Formula	Space group	Case	Method	Remark	Result	experiment
ordered In₀.₇₅Al₀.₂₅Bi	P4̄3m	-	DFT (PBEsol)	-	formation energy from the elements 0.07 eV per atom	-
Au1 Pt6 Sb1	Fm3̄m	-	DFT (PBEsol)	-	average volume per atom 15.9 Å³ per atom	-
ordered Cd₀.₅Zn₀.₅SnAs₂	I4̄	-	DFT (PBEsol)	-	theoretical energy gap 0.00 eV	-
Ni2 Sn1	Fd3̄m	-	hybrid DFT (HSE06)	-	formation energy from the elements 0.04 eV per atom	-
Al3 N2 P1	P3m1	-	DFT (PBEsol)	-	lowest optical phonon frequency at Γ (imaginary shown as negative) 66.48 cm^-1	-
ordered Ba₀.₅Ca₀.₅AgTeF	P4mm	external pressure of 3 GPa	DFT (r2SCAN)	-	ε(0) 13.5	-
Bi1 Ca1 Sn2	P4/mmm	-	DFT (PBEsol)	without LO-TO splitting	maximum zone-center phonon frequency (no LO-TO splitting) 173 cm^-1	-
In1 N1	F4̄3m	-	DFT (PBEsol)	-	average volume per atom 15.5 Å³ per atom	In1 N1 (P63mc): volume 15.39 Å³/atom (diffraction)
Ce1 Os1 Si3	I4mm	-	optPBE-vdW	without LO-TO splitting	maximum zone-center phonon frequency (no LO-TO splitting) 402 cm^-1	-
In2S2Se	Cc	-	HISS+SOC	without LO-TO splitting	maximum zone-center phonon frequency (no LO-TO splitting) 375 cm^-1	-
Ta1 W3	P4/mmm	-	EAM (force field)	-	average volume per atom 16.3 Å³ per atom	-
Ca2Na2SeTeF2	P4mm	-	DFT (LDA)	-	average volume per atom 19.6 Å³ per atom	-